DFT results

Zr2Ir2BiSb in P-4m2 by PET-OMAD-S (machine-learned potential) (remark: without LO-TO splitting) → highest Γ-point phonon frequency 220 cm⁻¹
Nb2SrBa3O9 in P-3m1, No. 164 by r2SCAN+rVV10 → enthalpy of formation -3.24 eV/atom
VCdAgSO3 in P1, No. 1, at the lattice parameters of AgZnVSO3 by DFT-r2SCAN (remark: without LO-TO splitting) → highest Γ-point phonon frequency 866 cm⁻¹
Cs2HgSe in Fm-3m by vdW-DF → enthalpy of formation -1.11 eV/atom
stannite-type CoCu2GeSe4 by DFT-r2SCAN → theoretical E_gap 0.00 eV
NbKS2 in P63/mmc, No. 194 by DFT-r2SCAN (remark: without LO-TO splitting) → highest Γ-point phonon frequency 408 cm⁻¹
HfAg2Br6 in P-31m, No. 162 by rVV10 → bulk modulus B_0 20 GPa
PtGe2 in Pnnm, No. 58, biaxially strained by +2% in the (001) plane, cell otherwise fixed by HISS → theoretical E_gap 0.00 eV [experiment: unstrained PtGe2 (Pnnm): band gap 0 eV (metallic, no gap)]
RuTiAl in I4mm, +6.75% shear strain between [110] and [001] by DFT-r2SCAN → average DOS within approximately ±0.2 eV of the Fermi level 0.390 states/eV per atom, mean Fermi velocity ⟨v_F⟩ 2.583 10⁵ m/s, degree of spin polarisation around E_F 30.09 %, largest on-site spin moment 0.601 μB, ΔE vs. the undeformed cell 22.20 meV atom⁻¹, shear stress component 7.152 GPa
hexagonal delafossite CuYO2 by DFT-r2SCAN → frequency of the lowest Γ-point optical mode (negative values denote imaginary frequencies) 37.09 cm⁻¹, lattice thermal conductivity at 300 K, averaged over x, y and z 20.74 W/mK, κ_L perpendicular to c at 300 K 17.94 W/mK, lattice thermal conductivity in the c direction at 300 K 26.35 W/mK, isotropic average of the lattice thermal conductivity tensor at 300 K in the absence of isotopic disorder 21.08 W/mK
CsCoS2 in Immm, -2.4% uniaxial strain along [001] by MACE-MPA-0 (machine-learned potential) (remark: doubtful: it relaxed to a cell whose proportions differ from the given one's by over 8%; without LO-TO splitting) → highest Γ-point phonon frequency 313 cm⁻¹
CaMgAg in I4mm by DFT-r2SCAN → (ρλ)_c 15.95 10⁻¹⁶ Ω m²
Ti2Cd in C2/m by HSEsol → theoretical E_gap 0.00 eV
TlAuYLi in F-43m, No. 216 by MS-B86bl (remark: doubtful: the gap is so narrow that the bands may be crossed or inverted) → theoretical E_g (direct) 1.000 eV
Ga2Al2InCuO8 in Imm2, No. 44 by DFT-r2SCAN → calculated density 5.726 g/cm³, avg. NN distance r_NN 1.940 angstrom, a 5.798 angstrom, b 6.008 angstrom, c-axis length 8.321 angstrom, mean Al–neighbor distance (6 nearest neighbors) 1.923 angstrom
VMg3O4 in P2/c, No. 13, (100) plane strained biaxially by -3.6% by r2SCAN0 → theoretical E_g (direct) 5.191 eV, largest on-site spin moment 2.589 μB
SnAgPd2 in Fm-3m, No. 225 by DFT-HSE06 → theoretical E_gap 0.00 eV
MgBaF2 in R-3m, No. 166 by DFT-HSE06 (remark: doubtful: it includes the strain energy of another functional's geometry) → enthalpy of formation -2.76 eV/atom
elpasolite ScNaCs2Br6 by DFT-r2SCAN → low-frequency dielectric constant 8.1
CuCaSb in P63/mmc, No. 194 by HISS (remark: without LO-TO splitting) → highest Γ-point phonon frequency 228 cm⁻¹
Sc2SeS in P63/mmc, No. 194 by DFT-PBEsol → polycrystalline shear wave velocity 3.632 km s⁻¹, θ_D^el 456.2 K
RbZnGaBr6 in P312, on the lattice of RbZnInBr6 by DFT-r2SCAN (remark: without LO-TO splitting) → highest Γ-point phonon frequency 202 cm⁻¹
Ag2B2SeTe3 in C2, No. 5, (001) plane strained biaxially by +3% by DFT-r2SCAN (remark: without LO-TO splitting) → highest Γ-point phonon frequency 524 cm⁻¹
ScGe2NbO6 in Amm2, No. 38 by PET-OMAD-S (machine-learned potential) → Voigt–Reuss–Hill shear modulus 32.02 GPa, Hill-averaged Young's modulus 85.91 GPa, Poisson's ratio (Voigt–Reuss–Hill average) 0.341, longitudinal sound speed in the polycrystalline material 5.313 km s⁻¹, polycrystalline shear wave velocity 2.608 km s⁻¹, θ_D^el 367.4 K
Ti3GeN4O2 in P1, No. 1 by r2SCAN+D3(BJ) (remark: doubtful) → direction-averaged hole mass m_h (harmonic mean) 2.017 m_0
GaNi2La in R-3m, No. 166 by DFT-PBEsol (remark: without LO-TO splitting) → highest Γ-point phonon frequency 250 cm⁻¹
Ni2B in I4/mcm by PET-OMAD-S (machine-learned potential) → volume per atom 8.5 Å^3/atom [experiment: volume 8.82 Å³/atom (diffraction)]
Ag2MgSiTe4 in I-42m, No. 121 by WC → theoretical E_gap 0.54 eV
Ga2MgTe3Se in P1, No. 1 by MS-PBEl → enthalpy of formation -0.57 eV/atom
AlInSbBi in Pmm2, No. 25, (010) plane strained biaxially by -2.4% by DFT (LDA) (remark: without LO-TO splitting) → highest Γ-point phonon frequency 308 cm⁻¹
PbSnGe3Si3 in Pm, No. 6, (001) plane strained biaxially by -1.6% by DFT-PBEsol → ΔE vs. the undeformed cell 5.619 meV atom⁻¹, average in-plane stress (tensile positive) -2.325 GPa
Ga2Ir in Immm, No. 71 by DFT (LDA) → volume per atom 14.0 Å^3/atom [experiment: Ga2Ir (Cmcm): volume 15.32 Å³/atom (diffraction)]